{"compound": "orthorhombic CrNiSi", "space_group": "Pnma, No. 62", "system": "FM configuration", "method": "r2SCAN meta-GGA", "remark": "doubtful", "cell volume per atom [Å^3/atom]": 12}
{"compound": "tetragonal LaAuAg", "space_group": "I4mm, No. 107", "method": "MACE-MPA-0 (machine-learned potential)", "cell volume per atom [Å^3/atom]": 24}
{"compound": "La5Si2O12", "space_group": "C2/m", "method": "SevenNet-0 (machine-learned potential)", "cell volume per atom [Å^3/atom]": 15}
{"compound": "cubic TaMoNiAl", "space_group": "F4̄3m, No. 216", "system": "ε_[001] = -0.75%, uniaxial", "method": "r2SCAN meta-GGA", "cell volume per atom [Å^3/atom]": 15}
{"compound": "ScIn2Te4", "space_group": "Imma", "method": "DFT (PBEsol)", "cell volume per atom [Å^3/atom]": 33}
{"compound": "orthorhombic Sc₂S₃", "space_group": "Fddd, No. 70", "method": "r2SCAN meta-GGA", "cell volume per atom [Å^3/atom]": 21}
{"compound": "rhombohedral Al₄Zr₂C₅", "space_group": "R3̄m, No. 166", "system": "ε_[11̄00] = +1.5%, uniaxial", "method": "r2SCAN meta-GGA", "cell volume per atom [Å^3/atom]": 12, "experiment": "unstrained Al4Zr2C5 (R3m): volume 11.86 Å³/atom (diffraction)"}
{"compound": "tetragonal Be₈CoIrAl₂", "space_group": "P4̄m2, No. 115", "system": "ε_[100] = +1%, uniaxial", "method": "r2SCAN meta-GGA", "cell volume per atom [Å^3/atom]": 9}
{"compound": "Mg3BN3", "space_group": "P4/mmm", "method": "HSE06 hybrid DFT", "cell volume per atom [Å^3/atom]": 11, "experiment": "Mg3BN3 (P63/mmc): volume 12.46 Å³/atom (diffraction)"}
{"compound": "orthorhombic Sr₆ZnIn", "space_group": "Cmmm, No. 65", "method": "DFT-LDA", "cell volume per atom [Å^3/atom]": 37}
{"compound": "monoclinic BaN₆", "space_group": "P2₁/m, No. 11", "method": "DFT (PBEsol)", "cell volume per atom [Å^3/atom]": 16}
{"compound": "KTlO", "space_group": "C2/m", "system": "+1.6% uniaxial strain along [100]", "method": "r2SCAN meta-GGA", "cell volume per atom [Å^3/atom]": 24, "experiment": "unstrained KTlO (C2/m): volume 23.41 Å³/atom (diffraction)"}